Simulation summary

1. Al2 O6 Te1 in P-31m, no. 162, +3% (11-20) biaxial strain, out-of-plane dimension fixed: DFT-HSE06 theoretical band-gap energy 3.03 eV
2. ScN (scandium nitride) in P42/mnm, no. 136: HSEsol theoretical band-gap energy 3.11 eV; vs measured: ScN (Fm-3m): band gap 0.9 eV
3. Ge4 S1 Se3 in Pm, no. 6, under uniaxial strain of +1% in the [010] direction: rev-vdW-DF2 theoretical band-gap energy 0.75 eV; vs measured: GeS0.25Se0.75 (alloy, Pnma): band gap 1.27 eV (nanostructure, diffuse reflectance)
4. Sr2NaAuO4 (strontium sodium gold oxide) in P4/mmm, no. 123: DFT-HSE06 theoretical band-gap energy 3.17 eV